DFT results

## PtTe2 (space group P-3m1, no. 164)
PET-OMAD-S (machine-learned potential) results
volume: 24.5 Å³/atom
measured: volume = 24.43 Å³/atom (diffraction)

## RhNb (space group P4/mmm, no. 123)
DFT (PBEsol) results
volume: 15.3 Å³/atom
measured: volume = 15.38 Å³/atom (diffraction)

## Cu3Pt (space group Pmmm, no. 47)
DFT (r2SCAN) results
volume: 12.5 Å³/atom

## alpha-Sn (space group Fd-3m), +2.25% biaxial strain in the (110) plane
DFT (PBEsol) results
volume: 36.0 Å³/atom
measured: unstrained Sn (Fd-3m): volume = 34.19 Å³/atom (diffraction)